First-principles data

Task: estimate the evGW0 result for LiB4F13 [P1].
Answer: calculated band gap 14.90 eV

Q: What does r2SCAN+rVV10 give for NaNiRuF6 (sodium nickel ruthenium fluoride) [P312]?
A: The calculated band gap is 0.92 eV.

Task: estimate the r2SCAN+U result for BaMn2O5 (barium manganese oxide) [R-3m].
Answer: calculated band gap 1.73 eV

Q: What does HSE06 hybrid DFT give for SrHgTe2 (strontium mercury telluride) [R-3m]?
A: The calculated band gap is 0.69 eV.

Task: estimate the HSE06 hybrid DFT result for SnVF8 (tin vanadium fluoride) [Cmmm].
Answer: calculated band gap 3.97 eV

Q: What does HSE06 hybrid DFT give for LiOH·2H2O [Fdd2]?
A: The calculated band gap is 6.63 eV.

Q: What does r2SCAN meta-GGA give for TaON [C2/m]?
A: The calculated band gap is 2.64 eV.
Experiment gives it an optical gap of 2.15 eV (roughly, at an unstated temperature).

Q: What does HSE06 hybrid DFT give for KInC2N4 [C2/c]?
A: The calculated band gap is 3.76 eV.

Task: estimate the r2SCAN meta-GGA result for K2UTaO6 (potassium uranium tantalum oxide) [Fm-3m].
Answer: calculated band gap 1.67 eV

Task: estimate the r2SCAN+U+rVV10 result for FeMoCl6 (iron molybdenum chloride) [P2].
Answer: calculated band gap 1.33 eV

Task: estimate the HSE06 hybrid DFT result for Cu3VSe4 [P-43m].
Answer: calculated band gap 1.73 eV

Q: What does r2SCAN+rVV10 give for strontium hydride chloride [P4/nmm]?
A: The calculated band gap is 4.33 eV.